Simulation summary

Ge3Sn [P21/m], +1.6% biaxial strain in the (001) plane; LDA; average DOS within approximately ±0.2 eV of the Fermi level 0.100 states/eV per atom; elastic strain energy 4.999 meV per atom; mean in-plane normal stress in the tension-positive convention 2.000 GPa
barium disilicide [P6/mmm]; PBEsol; average DOS within approximately ±0.2 eV of the Fermi level 0.573 states/eV per atom; ⟨vF⟩ 5.516 10⁵ m/s
NaPb [R-3m]; RPBE; average DOS within approximately ±0.2 eV of the Fermi level 0.650 states/eV per atom; ⟨vF⟩ 7.352 10⁵ m/s
hexagonal WC [P-6m2]; PBE+SOC; average DOS within approximately ±0.2 eV of the Fermi level 0.151 states/eV per atom; ⟨vF⟩ 4.702 10⁵ m/s
CuGeAs [F-43m]; LDA (VWN); average DOS within approximately ±0.2 eV of the Fermi level 0.227 states/eV per atom; ⟨vF⟩ 5.277 10⁵ m/s
VMnNiSi [F-43m], at 16 GPa; LDA (VWN); average DOS within approximately ±0.2 eV of the Fermi level 1.365 states/eV per atom; ⟨vF⟩ 1.990 10⁵ m/s; max. atomic spin moment ms 0.000 μB
Li2HgPb [P63/mmc]; r2SCAN (remark: doubtful); average DOS within approximately ±0.2 eV of the Fermi level 0.089 states/eV per atom
CaHgF3 [R3c]; r2SCAN; average DOS within approximately ±0.2 eV of the Fermi level 0.452 states/eV per atom
Ag2AuCl3 [P-3m1]; PBEsol (remark: doubtful); average DOS within approximately ±0.2 eV of the Fermi level 0.043 states/eV per atom
double perovskite Ba2CoWO6, under biaxial strain of +1.5% in the (001) plane; PBEsol; average DOS within approximately ±0.2 eV of the Fermi level 0.446 states/eV per atom; spin polarisation near the Fermi level -99.86 %; max. atomic spin moment ms 2.586 μB; elastic strain energy 2.560 meV per atom; mean in-plane normal stress in the tension-positive convention 2.314 GPa; vs expt.: unstrained Ba2CoWO6 (cubic double perovskite, rock-salt ordered, Fm-3m): ordered moment = 2 μB (powder, for Co, 2 K, neutron diffraction)
CrNiP2 [P-3m1]; PBE; average DOS within approximately ±0.2 eV of the Fermi level 0.512 states/eV per atom; ⟨vF⟩ 2.833 10⁵ m/s
CuAu-type NiPt; LDA (VWN); average DOS within approximately ±0.2 eV of the Fermi level 1.661 states/eV per atom; ⟨vF⟩ 3.031 10⁵ m/s; spin polarisation near the Fermi level -47.29 %; max. atomic spin moment ms 0.707 μB; vs expt.: Ni0.5Pt0.5 (alloy, Fm-3m): ordered moment = 0.28 μB (for Ni, magnetic diffuse neutron scattering)
NbW3CN3 [P3m1], constrained to the VW3CN3 lattice; PBEsol; average DOS within approximately ±0.2 eV of the Fermi level 0.357 states/eV per atom
delta2-molybdenum mononitride, under biaxial strain of +2.25% in the (0001) plane; WC; average DOS within approximately ±0.2 eV of the Fermi level 0.467 states/eV per atom; ⟨vF⟩ 6.751 10⁵ m/s
MoTiB2 [I41md], constrained to the MoMnB2 lattice; LDA; average DOS within approximately ±0.2 eV of the Fermi level 0.213 states/eV per atom
Co2MoVP4 [P-6m2]; LDA; average DOS within approximately ±0.2 eV of the Fermi level 0.438 states/eV per atom
Ti2CN [Pmm2], under biaxial strain of +1.2% in the (100) plane; WC; average DOS within approximately ±0.2 eV of the Fermi level 0.766 states/eV per atom; ⟨vF⟩ 2.183 10⁵ m/s
VPtSe4 [C2/m], -2.4% biaxial strain in (100), no Poisson relaxation; PBE+D3(BJ); average DOS within approximately ±0.2 eV of the Fermi level 0.398 states/eV per atom; spin polarisation near the Fermi level 56.44 %; max. atomic spin moment ms 1.215 μB; elastic strain energy 13.13 meV per atom; mean in-plane normal stress in the tension-positive convention -4.360 GPa
MoNb2N3 [P-3m1]; PBE; average DOS within approximately ±0.2 eV of the Fermi level 0.575 states/eV per atom
CrMoC [I-4m2], constrained to the WMoC lattice; r2SCAN+rVV10; average DOS within approximately ±0.2 eV of the Fermi level 0.793 states/eV per atom
HfTi3Si4 [Pm], +3% uniaxial strain parallel to [010]; WC; average DOS within approximately ±0.2 eV of the Fermi level 0.297 states/eV per atom
HfZr2VN4 [P4mm]; BLYP; average DOS within approximately ±0.2 eV of the Fermi level 0.494 states/eV per atom; spin polarisation near the Fermi level 30.45 %; max. atomic spin moment ms 1.356 μB
InGaSe2 [P4/mmm], +4.5% biaxial strain in the (001) plane; PBE; average DOS within approximately ±0.2 eV of the Fermi level 0.393 states/eV per atom; mean in-plane normal stress in the tension-positive convention 2.779 GPa
AuInSn3 [Cc], -1.5% uniaxial strain along [001], other dimensions held; RPBE; average DOS within approximately ±0.2 eV of the Fermi level 0.388 states/eV per atom
Ga3N2Sb [P3m1], under biaxial strain of +1.5% in the (0001) plane; MS2 (remark: doubtful: the k-mesh, or the interpolation on it, may be too coarse); average DOS within approximately ±0.2 eV of the Fermi level 0.184 states/eV per atom
fluorite-type tin dioxide; PBE (remark: doubtful); average DOS within approximately ±0.2 eV of the Fermi level 0.010 states/eV per atom
HfZr2TiSi4 [Pm], +2.4% biaxial strain in (100), no Poisson relaxation; PBEsol; average DOS within approximately ±0.2 eV of the Fermi level 0.276 states/eV per atom; elastic strain energy 19.68 meV per atom; mean in-plane normal stress in the tension-positive convention 7.891 GPa
PbSi3C2Ge2 [Cmm2]; SCAN; average DOS within approximately ±0.2 eV of the Fermi level 0.254 states/eV per atom
AuPd4In3 [P-6m2], constrained to the AuAg4In3 lattice; optB88-vdW (remark: doubtful); average DOS within approximately ±0.2 eV of the Fermi level 0.678 states/eV per atom
Ti2NbTaSi4 [Pmmm], +1.6% biaxial strain in the (010) plane; PBEsol; average DOS within approximately ±0.2 eV of the Fermi level 0.556 states/eV per atom
Zn4As2Se [P-6m2]; PBEsol; average DOS within approximately ±0.2 eV of the Fermi level 0.071 states/eV per atom
Sn4SiGe3 [Cm], under biaxial strain of +3% in the (001) plane; r2SCAN; average DOS within approximately ±0.2 eV of the Fermi level 0.077 states/eV per atom; elastic strain energy 16.14 meV per atom; mean in-plane normal stress in the tension-positive convention 2.912 GPa